PET-OMat-S (machine-learned potential) run on Ca3FeN3 in Cmcm finished: compression modulus = 83 GPa
optB88-vdW run on CsNa2NbO4 in I-42m finished: CBM effective mass = 0.61 mₑ
r²SCAN run on TlTaF6 in R-3m finished: computed direct gap E_g,dir = 6.025 eV
rVV10 run on C24H18NPS in P-1, at 2 GPa finished: lattice parameter along the a axis = 9.319 Å, lattice constant b = 9.254 Å, c-axis lattice parameter = 10.55 Å, density = 1.541 g cm⁻³, ⟨d_NN⟩ = 1.170 Å, minimum distance from N to its nearest neighbors = 1.417 Å [measured: C24H18NPS (P-1): a = 9.731, b = 9.785, c = 11.128 Å (single crystal, 293 K, single-crystal X-ray diffraction, on the paper's own axes)]
r²SCAN run on Fe8Cd in I4/mmm finished: N(E) within ~0.2 eV of E_F = 0.721 states/eV per atom, near-E_F spin polarization = -59.67 %, maximum local spin moment = 2.804 Bohr magnetons
HSE run on Mg3O8Si2Sn in C2/m, biaxially strained by -1% in the (100) plane finished: mean atomic volume = 12 Å3/atom
GGA-PBEsol run on Ag2F3 in R-3c, input structure in space group R-3c finished: N(E) within ~0.2 eV of E_F = 0.467 states/eV per atom
HSE run on Sc6S2OSe6 in Imm2 finished: computed direct gap E_g,dir = 3.384 eV
r²SCAN run on L21 GaNi2Ti finished: density = 7.850 g cm⁻³, ⟨d_NN⟩ = 2.527 Å, lattice parameter along the a axis = 5.837 Å, mean bond length between the Ni site and its 8 nearest neighbours = 2.527 Å [measured: a = 5.88 Å (diffraction)]
rVV10 run on C5H5ClIAs in P21/m, under an applied pressure of 3 GPa (remark: doubtful: the cell isn't fully relaxed) finished: CBM effective mass = 1.36 mₑ
PBEsol+DMFT run on La2Mn4Sn4Y in Immm, under an applied pressure of 4 GPa (remark: not the ground state) finished: largest persistent d-electron local moment in the paramagnet = 3.597 Bohr magnetons, maximum equal-time d-shell moment = 3.722 Bohr magnetons
r²SCAN run on C4F2O2Tl in P-1 finished: CBM effective mass = 1.11 mₑ
DFT-LDA run on CaGe2PdPt in I-4m2 (remark: doubtful: it includes the strain energy of another functional's geometry) finished: formation energy = -0.8 eV per atom
TM run on C4SiTa2Ti in P3m1 finished: mean atomic volume = 13 Å3/atom
GGA-PBEsol run on As2Ba2MnO2Zn2 in I4/mmm, AFM stacking of FM (110) layers finished: N(E) within ~0.4 eV of E_F = 0.187 states/eV per atom, maximum local spin moment = 4.105 Bohr magnetons, energy relative to the FM-initialized state = 51.44 meV per Mn atom
PET-OMAD-S (machine-learned potential) run on Ag3Ni2Y3 in P-62m, biaxially strained by +2% in the (0001) plane finished: mean atomic volume = 20 Å3/atom
r2SCAN+rVV10 run on I2Sr2Te in R-3m finished: directional harmonic mean hole mass ⟨1/m_h*⟩⁻¹ = 0.668 mₑ
r²SCAN run on CuIn2Ni2 in P-3m1, biaxially strained by +3% in the (0001) plane finished: lattice parameter along the a axis = 4.274 Å, c-axis lattice parameter = 5.198 Å, density = 8.292 g cm⁻³, ⟨d_NN⟩ = 2.523 Å, minimum distance from Cu to its nearest neighbors = 2.581 Å, maximum distance from Cu to its first-shell neighbors = 2.581 Å
GLLB-SC run on Mg2Si in Fm-3m, +2.4% uniaxial strain along [111], other dimensions held finished: computed band gap = 0.6 eV [measured: unstrained Mg2Si (antifluorite, Fm-3m): band gap 0.77 eV (0 K)]
HSE06+D3 run on HNbSSe in R3m finished: mean atomic volume = 16 Å3/atom
r2SCAN+D4 run on C20F18 in C2 finished: low-frequency dielectric constant = 3
MACE-MPA-0 (machine-learned potential) run on Co6NiTi5 in Immm finished: formation energy = -0.4 eV per atom
rev-vdW-DF2 run on Ga2O5Zn2 in P-3m1 finished: formation energy = -1.7 eV per atom
r²SCAN run on Al2Cu3Sr in P6/mmm finished: formation energy = -0.2 eV per atom